Relaxed structures from a DFT study of Pd on W's site in WO3 (P21/c)

They can include metastable forms and reference structures, such as a clean host or a free molecule. Learned potentials proposed many of the starting structures, and made any amorphous part.

A periodic cell (48 O, 1 Pd and 15 W atoms, charge +2, net moment 2 μB), relaxed in DD-RSH-CAM with forces of up to 0.18 eV/Å left:
64
Lattice="0 -10.3897 0 10.5708 0 0.0118 5.0934 -5.1948 7.7434" pbc="T T T"
O 3.887 -6.719 0.015
O 9.278 -1.466 0.015
O 9.417 -6.649 0.131
O 4.033 -1.425 0.082
O 0.53 -9.136 0.213
O 9.934 -9.234 0.274
O 2.639 -7.864 1.557
W 6.688 -9.174 1.717
O 7.741 -5.24 1.723
O 5.054 -5.106 1.744
W 6.474 -3.958 1.674
W 1.323 -3.942 1.696
O 8.184 -10.361 1.847
O 2.485 -5.29 1.849
O 5.386 -10.383 1.896
O 10.385 -4.955 1.912
O 10.771 -2.223 1.95
O 2.673 -10.399 1.962
O 5.34 -7.75 1.981
O 7.963 -7.788 2.087
W 4.001 -6.566 2.087
O 8.009 -2.793 2.144
O 2.753 -2.691 2.088
O 5.423 -2.519 2.108
W 9.15 -1.51 2.215
W 3.88 -11.675 2.274
Pd 11.954 -9.009 2.337
W 9.232 -6.478 2.312
O 10.602 -7.601 2.494
O 6.505 -4.196 3.74
O 3.813 -6.557 3.8
O 9.272 -11.604 3.919
O 6.604 -9.229 3.85
O 11.801 -3.959 3.859
O 3.915 -11.553 3.989
O 11.667 -9.658 4.017
O 8.957 -6.124 3.986
W 6.449 -3.834 5.407
O 7.682 -12.941 5.597
W 6.632 -9.132 5.573
O 10.262 -7.875 5.628
O 12.933 -7.767 5.615
W 11.921 -3.927 5.575
O 5.067 -13.165 5.694
W 11.637 -8.959 5.743
O 5 -8.009 5.705
O 10.347 -13.154 5.8
O 13.039 -12.935 5.785
O 7.674 -7.662 5.754
O 5.23 -5.365 5.819
O 13.134 -5.233 5.819
O 5.296 -10.521 5.94
O 7.908 -10.35 5.869
O 10.472 -5.27 5.94
W 9.235 -11.78 6.041
W 14.527 -6.595 6.032
O 10.515 -10.526 6.083
O 13.167 -10.312 6.115
W 9.031 -6.307 6.14
W 14.411 -11.552 6.167
O 7.728 -5.035 6.212
O 11.82 -14.244 7.747
O 6.442 -8.968 7.725
O 11.623 -8.827 7.683

A periodic cell (48 O, 1 Pd and 15 W atoms, charge +1, net moment 1 μB), relaxed in DD-RSH-CAM with forces of up to 0.26 eV/Å left:
64
Lattice="0 -10.3897 0 10.5708 0 0.0118 5.0934 -5.1948 7.7434" pbc="T T T"
O 4.251 -1.56 0.023
O 9.207 -1.395 0.042
O 9.542 -6.801 0.101
O 3.879 -6.643 0.055
O 1.562 -9.199 0.182
O 2.199 -10.099 0.737
O 7.87 -5.358 1.52
W 6.685 -4.03 1.606
W 6.457 -8.99 1.712
W 1.165 -3.772 1.701
O 5.213 -5.099 1.769
O 7.583 -10.527 1.864
O 4.879 -10.239 1.871
O 10.279 -10.248 1.908
O 2.58 -5.059 1.863
O 10.463 -5.099 1.932
O 2.593 -2.341 1.878
O 7.921 -7.895 1.997
O 7.972 -2.744 2.025
Pd 11.736 -9.033 2.095
O 5.264 -7.661 2.053
O 10.544 -2.463 2.06
W 9.077 -11.565 2.205
O 2.608 -7.755 2.18
W 3.789 -6.413 2.206
W 4.135 -11.854 2.261
W 9.237 -6.527 2.252
O 5.443 -2.589 2.282
O 10.535 -7.684 2.53
O 6.708 -4.314 3.739
O 9.053 -11.508 3.926
O 11.912 -9.5 3.933
O 6.457 -9.19 3.852
O 3.908 -6.208 3.919
O 8.929 -6.219 3.914
O 11.86 -3.869 3.851
O 3.857 -11.623 3.958
W 6.668 -4.03 5.421
O 10.34 -7.954 5.548
W 6.415 -8.958 5.564
W 11.708 -3.747 5.566
O 5.123 -13.215 5.698
O 10.27 -13.078 5.672
O 7.674 -12.964 5.667
W 11.962 -9.176 5.663
O 4.981 -7.885 5.677
O 12.997 -7.724 5.654
O 7.691 -7.711 5.761
O 10.555 -5.307 5.827
O 12.992 -12.899 5.859
O 5.246 -10.522 5.92
O 13.122 -5.096 5.935
O 10.495 -10.5 6.009
O 7.794 -10.315 5.951
O 5.284 -5.283 5.992
O 7.897 -5.17 6.015
W 4.041 -11.831 6.113
W 9.064 -11.563 6.095
O 13.197 -10.374 6.095
W 9.308 -6.598 6.051
W 14.382 -6.346 6.083
O 11.545 -14.151 7.736
O 6.287 -8.913 7.726
O 11.645 -8.836 7.653

A periodic cell (48 O, 1 Pd and 15 W atoms), relaxed in DD-RSH-CAM with forces of up to 0.20 eV/Å left:
64
Lattice="0 -10.3897 0 10.5708 0 0.0118 5.0934 -5.1948 7.7434" pbc="T T T"
O 9.409 -6.734 0.035
O 4.124 -1.498 0.008
O 9.165 -1.439 0.032
O 3.881 -6.643 0.069
O 2.005 -9.435 0.301
O 2.252 -10.469 1.105
O 7.804 -5.33 1.645
W 6.483 -9.027 1.673
W 6.655 -3.989 1.655
W 1.181 -3.837 1.667
O 7.646 -10.485 1.833
O 4.992 -10.187 1.797
O 10.4 -5.061 1.839
O 5.145 -5.027 1.789
O 10.306 -10.256 1.851
O 2.501 -5.177 1.851
O 2.63 -2.522 1.94
Pd 11.839 -9.114 2.032
O 7.982 -7.901 2.005
O 5.358 -7.595 2.046
O 10.563 -2.464 2.048
O 7.94 -2.707 2.074
W 4.038 -11.765 2.152
W 9.152 -11.58 2.202
O 2.733 -7.856 2.235
W 9.262 -6.572 2.208
W 3.837 -6.464 2.221
O 5.374 -2.467 2.201
O 10.652 -7.609 2.264
O 6.459 -9.192 3.83
O 6.565 -4.19 3.796
O 11.783 -3.956 3.835
O 3.799 -11.474 3.851
O 9.098 -11.492 3.928
O 9.066 -6.298 3.906
O 3.932 -6.195 3.933
O 11.737 -9.435 3.979
W 6.414 -8.956 5.539
W 6.602 -4.002 5.488
W 11.695 -3.746 5.542
O 10.298 -7.969 5.64
O 12.971 -7.695 5.627
O 5.047 -13.191 5.691
O 10.233 -13.101 5.666
O 12.952 -12.861 5.719
W 11.906 -9.134 5.668
O 4.973 -7.884 5.666
O 7.678 -7.708 5.716
O 7.624 -12.956 5.754
O 5.241 -10.517 5.888
O 7.797 -10.315 5.934
O 10.563 -5.317 5.88
O 7.89 -5.187 5.883
O 13.127 -5.071 5.935
O 13.179 -10.342 6.048
W 9.275 -6.56 6.023
W 14.547 -11.766 6.066
W 9.063 -11.569 6.109
O 10.493 -10.518 6.064
W 14.363 -6.353 6.08
O 5.265 -5.28 6.063
O 11.611 -14.092 7.697
O 6.315 -8.918 7.691
O 11.666 -8.824 7.691

A periodic cell (48 O, 1 Pd and 15 W atoms, charge -1, net moment 1 μB), relaxed in DD-RSH-CAM with forces of up to 0.15 eV/Å left:
64
Lattice="0 -10.3897 0 10.5708 0 0.0118 5.0934 -5.1948 7.7434" pbc="T T T"
O 9.223 -6.662 0.036
O 4.029 -6.645 0.037
O 3.961 -1.504 0.017
O 9.275 -1.487 0.027
O 1.307 -8.806 0.066
W 6.542 -9.179 1.669
W 1.262 -3.992 1.667
W 6.564 -3.866 1.67
O 2.521 -10.528 1.795
O 7.773 -10.48 1.8
O 5.118 -10.254 1.775
O 10.37 -10.278 1.835
O 2.49 -5.304 1.794
O 7.771 -5.253 1.828
O 10.388 -5.062 1.78
O 5.128 -5.043 1.829
Pd 1.283 -9.076 1.936
O 7.983 -2.666 2.038
O 5.358 -2.443 2.031
O 2.776 -7.872 2.102
O 7.968 -7.887 2.105
O 5.413 -7.641 2.102
O 10.61 -7.622 2.123
O 2.701 -2.745 2.116
O 10.663 -2.491 2.11
W 3.819 -11.714 2.192
W 9.294 -11.683 2.198
W 9.179 -6.561 2.219
W 3.97 -6.549 2.211
O 3.899 -11.509 3.916
O 9.159 -11.525 3.923
O 6.484 -9.299 3.854
O 11.8 -9.279 3.873
O 3.919 -6.277 3.934
O 9.146 -6.28 3.937
O 11.767 -4.12 3.865
O 6.502 -4.026 3.857
O 12.942 -12.875 5.645
W 6.458 -8.997 5.551
W 11.76 -8.996 5.588
O 7.661 -7.686 5.646
W 6.469 -3.818 5.551
W 11.74 -3.799 5.559
O 4.98 -13.164 5.717
O 10.258 -13.156 5.661
O 7.658 -12.888 5.749
O 10.271 -7.952 5.66
O 4.984 -7.949 5.656
O 12.953 -7.671 5.673
O 10.576 -10.538 5.945
O 13.176 -10.293 5.942
O 5.285 -10.542 5.981
O 7.888 -10.3 5.953
O 5.305 -5.318 6.018
O 10.569 -5.346 5.994
O 7.876 -5.095 5.968
O 13.18 -5.095 5.967
W 9.134 -11.593 6.073
W 14.422 -11.607 6.078
W 9.133 -6.408 6.064
W 14.422 -6.391 6.073
O 11.69 -14.092 7.701
O 6.409 -8.91 7.7
O 11.685 -8.911 7.677

A periodic cell (48 O, 1 Pd and 15 W atoms, charge -2), relaxed in DD-RSH-CAM with forces of up to 0.18 eV/Å left:
64
Lattice="0 -10.3897 0 10.5708 0 0.0118 5.0934 -5.1948 7.7434" pbc="T T T"
O 4.048 -6.621 0.034
O 9.188 -6.632 0.032
O 6.587 -3.741 0.03
O 3.981 -1.526 0.027
O 9.254 -1.517 0.03
O 2.53 -10.532 1.746
W 6.546 -9.165 1.668
W 1.263 -3.976 1.667
O 7.779 -10.473 1.79
O 5.129 -10.256 1.765
O 10.387 -10.306 1.767
Pd 1.287 -9.086 1.807
O 2.496 -5.294 1.782
O 10.4 -5.07 1.773
W 6.562 -3.876 1.768
O 7.785 -5.256 1.907
O 5.128 -5.056 1.902
O 2.763 -7.872 2.02
O 10.603 -7.64 2.017
O 7.962 -7.885 2.105
O 5.401 -7.652 2.105
O 2.695 -2.741 2.121
O 7.986 -2.657 2.101
O 10.66 -2.504 2.111
O 5.348 -2.442 2.091
W 3.824 -11.705 2.186
W 9.295 -11.674 2.186
W 3.948 -6.56 2.205
W 9.199 -6.567 2.208
O 11.787 -9.244 3.835
O 3.87 -11.458 3.907
O 9.201 -11.465 3.909
O 6.491 -9.305 3.851
O 3.854 -6.329 3.929
O 9.22 -6.33 3.931
O 11.769 -4.128 3.861
O 6.496 -4.015 4.014
W 6.461 -8.992 5.548
O 12.924 -12.859 5.636
W 11.745 -9.012 5.555
O 4.971 -7.969 5.647
O 7.651 -7.672 5.638
W 11.744 -3.802 5.556
O 10.258 -13.159 5.657
O 4.929 -13.124 5.707
O 7.683 -12.817 5.716
O 10.258 -7.984 5.681
O 12.922 -7.677 5.695
W 6.459 -14.159 5.766
O 10.597 -10.547 5.942
O 13.168 -10.277 5.93
O 5.289 -10.534 5.99
O 7.909 -10.263 5.962
O 5.271 -5.367 5.982
O 10.597 -5.357 6.002
O 7.93 -5.11 5.957
O 13.176 -5.086 5.971
W 9.128 -11.593 6.066
W 14.419 -11.596 6.07
W 9.144 -6.405 6.069
W 14.408 -6.406 6.07
O 6.436 -14.102 7.66
O 11.692 -14.074 7.701
O 6.409 -8.891 7.699

A periodic cell (48 O, 1 Pd and 15 W atoms, charge -3, net moment 1 μB), relaxed in DD-RSH-CAM with forces of up to 0.14 eV/Å left:
64
Lattice="0 -10.3897 0 10.5708 0 0.0118 5.0934 -5.1948 7.7434" pbc="T T T"
O 3.943 -6.719 0.012
O 9.289 -6.736 0.016
O 3.965 -1.496 0.012
O 9.281 -1.499 0.016
O 6.59 -3.695 0.072
O 2.539 -10.55 1.71
O 10.363 -10.306 1.748
W 6.557 -9.166 1.665
W 1.271 -3.974 1.662
O 7.765 -10.493 1.79
O 5.13 -10.25 1.771
Pd 1.287 -9.077 1.825
O 2.48 -5.307 1.773
O 7.79 -5.289 1.82
O 5.101 -5.07 1.818
O 10.396 -5.063 1.763
W 6.563 -3.881 1.849
O 2.779 -7.873 2.08
O 7.972 -7.906 2.093
O 5.414 -7.652 2.089
O 10.602 -7.625 2.105
O 2.696 -2.752 2.121
O 8.003 -2.661 2.111
O 10.67 -2.504 2.106
O 5.334 -2.434 2.09
W 3.814 -11.69 2.186
W 9.309 -11.665 2.188
W 3.955 -6.561 2.198
W 9.199 -6.56 2.204
O 6.498 -9.3 3.844
O 6.507 -4.085 3.843
O 3.82 -11.402 3.905
O 9.257 -11.423 3.912
O 3.877 -6.304 3.922
O 9.184 -6.3 3.926
O 11.774 -4.125 3.854
O 11.782 -9.379 4.037
O 4.912 -13.113 5.519
O 7.688 -12.792 5.517
W 6.464 -8.993 5.544
O 10.262 -13.157 5.649
O 12.917 -12.847 5.637
O 4.975 -7.971 5.639
O 7.644 -7.663 5.636
W 11.747 -3.802 5.552
W 6.449 -14.107 5.686
W 11.736 -8.99 5.699
O 10.242 -7.96 5.7
O 12.936 -7.656 5.713
O 5.281 -5.36 5.922
O 7.933 -5.086 5.898
O 5.307 -10.54 5.975
O 7.905 -10.257 5.958
O 10.599 -5.346 5.987
O 13.186 -5.068 5.963
W 9.119 -11.6 6.058
W 14.424 -11.596 6.064
O 10.573 -10.558 6.079
O 13.198 -10.281 6.068
W 9.128 -6.382 6.054
W 14.421 -6.393 6.053
O 6.44 -14.022 7.443
O 11.697 -14.085 7.692
O 6.413 -8.888 7.691

A periodic cell (48 O and 16 W atoms), relaxed in DD-RSH-CAM with forces of up to 0.22 eV/Å left:
64
Lattice="0 -10.3897 0 10.5708 0 0.0118 5.0934 -5.1948 7.7434" pbc="T T T"
O 3.988 -6.712 0.03
O 9.264 -6.668 0.035
O 3.989 -1.482 0.031
O 9.268 -1.518 0.037
W 1.237 -9.165 1.66
W 6.556 -9.2 1.663
W 1.274 -4.007 1.656
W 6.523 -3.969 1.671
O 2.516 -10.452 1.768
O 7.815 -10.479 1.814
O 5.125 -10.266 1.771
O 10.41 -10.274 1.763
O 2.545 -5.284 1.81
O 7.811 -5.255 1.79
O 5.126 -5.075 1.763
O 10.424 -5.083 1.78
O 2.707 -7.893 2.101
O 7.991 -7.889 2.073
O 5.403 -7.661 2.052
O 10.667 -7.65 2.095
O 2.701 -2.691 2.063
O 7.991 -2.693 2.102
O 5.378 -2.45 2.103
O 10.684 -2.477 2.056
W 3.902 -11.766 2.194
W 9.225 -11.803 2.197
W 3.938 -6.606 2.199
W 9.187 -6.574 2.198
O 6.514 -9.29 3.826
O 11.765 -9.293 3.84
O 6.479 -4.102 3.846
O 11.805 -4.1 3.833
O 3.849 -11.483 3.895
O 9.231 -11.538 3.903
O 3.947 -6.343 3.902
O 9.148 -6.296 3.901
W 6.606 -9.134 5.542
W 11.72 -8.98 5.538
W 11.891 -3.941 5.549
W 6.432 -3.785 5.542
O 4.971 -13.131 5.636
O 7.669 -12.887 5.644
O 10.259 -7.938 5.644
O 12.954 -7.692 5.645
O 10.298 -13.179 5.706
O 12.955 -12.89 5.663
O 5.015 -7.981 5.707
O 7.674 -7.697 5.658
O 5.253 -10.527 5.934
O 7.893 -10.347 5.884
O 10.547 -5.337 5.943
O 13.181 -5.15 5.893
O 10.553 -10.529 5.981
O 13.134 -10.295 5.973
O 5.269 -5.335 5.984
O 7.857 -5.102 5.973
W 9.252 -11.754 6.063
W 14.38 -11.583 6.075
W 14.537 -6.556 6.069
W 9.098 -6.388 6.071
O 11.723 -14.153 7.698
O 6.386 -14.066 7.701
O 6.442 -8.966 7.69
O 11.669 -8.874 7.717

A periodic cell (48 O, 1 Pd and 15 W atoms, charge +2, net moment 2 μB), relaxed in HSE06 with forces of up to 0.58 eV/Å left:
64
Lattice="0 -10.3897 0 10.5708 0 0.0118 5.0934 -5.1948 7.7434" pbc="T T T"
O 9.258 -1.57 0.018
O 9.4 -6.679 0.141
O 4.013 -1.494 0.092
O 9.93 -9.222 0.293
O 0.547 -9.089 0.252
O 2.695 -7.944 1.6
W 6.672 -9.154 1.709
O 7.691 -5.304 1.689
O 4.981 -5.068 1.676
W 6.446 -3.979 1.688
W 1.312 -3.93 1.684
O 8.127 -10.412 1.779
O 5.328 -10.344 1.829
O 2.421 -5.345 1.779
O 2.599 -10.467 1.915
O 10.329 -4.907 1.862
O 5.386 -7.698 2.033
O 10.796 -2.186 1.979
O 8.012 -7.834 2.147
W 3.959 -6.588 2.083
O 2.79 -2.749 2.138
O 8.051 -2.874 2.219
O 5.459 -2.491 2.176
W 9.136 -1.525 2.211
W 3.883 -11.683 2.272
W 9.236 -6.462 2.32
Pd 11.979 -8.996 2.358
O 10.664 -7.542 2.537
O 6.482 -4.283 3.748
O 6.618 -9.314 3.833
O 3.8 -6.485 3.812
O 11.807 -4.034 3.837
O 9.258 -11.527 3.918
O 3.921 -11.475 3.993
O 11.695 -9.681 4.014
O 8.962 -6.051 3.999
W 6.447 -3.837 5.412
O 7.638 -12.887 5.538
W 6.636 -9.127 5.568
O 4.955 -8.066 5.632
O 10.207 -7.916 5.613
O 12.891 -7.712 5.571
W 11.926 -3.925 5.567
O 5.013 -13.207 5.667
O 10.308 -13.198 5.717
O 12.997 -12.875 5.722
O 7.62 -7.596 5.688
W 11.633 -8.949 5.769
O 7.976 -10.283 5.922
O 5.301 -5.421 5.887
O 13.199 -5.183 5.86
W 9.248 -11.78 6.021
O 5.36 -10.57 5.983
W 3.969 -6.609 6.017
O 10.527 -5.316 5.987
O 10.593 -10.568 6.106
O 13.215 -10.244 6.15
W 9.028 -6.3 6.146
W 14.417 -11.544 6.169
O 7.782 -4.965 6.267
O 11.815 -14.153 7.727
O 9.01 -11.976 7.742
O 6.441 -8.888 7.702
O 11.628 -8.743 7.699

A periodic cell (48 O, 1 Pd and 15 W atoms, charge +2, net moment 2 μB), relaxed in DD-RSH-CAM with forces of up to 0.83 eV/Å left:
64
Lattice="0 -10.3897 0 10.5708 0 0.0118 5.0934 -5.1948 7.7434" pbc="T T T"
O 3.796 -6.784 0.05
O 9.153 -1.511 0.043
O 9.432 -6.758 0.084
O 4.066 -1.49 0.069
O 0.791 -8.883 0.2
O 10.487 -9.596 0.667
O 2.476 -10.457 1.634
O 7.743 -5.378 1.637
O 5.042 -5.058 1.56
W 6.529 -4.097 1.61
W 6.566 -9.076 1.703
W 1.244 -3.903 1.69
O 7.977 -10.46 1.841
O 5.188 -10.273 1.811
O 10.351 -4.958 1.831
O 2.464 -5.261 1.885
O 10.687 -2.242 1.946
O 5.449 -7.615 1.988
Pd 11.892 -9.011 2.127
O 8.074 -7.906 2.104
O 2.707 -2.6 2.067
W 4.056 -11.809 2.233
W 3.907 -6.529 2.212
O 5.437 -2.522 2.194
W 9.036 -1.522 2.248
W 9.258 -6.545 2.272
O 7.98 -2.887 2.28
O 2.85 -7.925 2.371
O 10.726 -7.537 2.43
O 6.445 -4.343 3.719
O 6.507 -9.246 3.833
O 11.734 -3.958 3.831
O 3.89 -11.466 3.909
O 9.231 -11.55 3.925
O 4.072 -6.186 3.884
O 9.014 -6.168 3.936
O 11.727 -9.567 3.967
W 6.455 -3.892 5.372
O 7.702 -13.037 5.544
W 6.503 -9.032 5.545
O 13.019 -7.788 5.54
W 11.788 -3.816 5.55
O 5.076 -13.149 5.59
W 11.736 -9.007 5.638
O 10.341 -7.878 5.631
O 13.044 -12.953 5.699
O 5.04 -7.909 5.695
O 7.74 -7.75 5.692
O 10.341 -13.097 5.764
O 7.794 -10.411 5.897
O 13.084 -5.218 5.857
O 5.232 -10.488 5.958
O 5.213 -5.286 6.045
O 10.471 -5.263 5.953
W 9.121 -11.655 6.109
W 14.429 -11.609 6.133
O 13.118 -10.386 6.116
W 14.423 -6.452 6.085
W 9.099 -6.382 6.115
O 7.746 -5.151 6.111
O 10.456 -10.483 6.154
O 11.775 -14.159 7.74
O 6.436 -8.936 7.726
O 11.743 -8.766 7.704
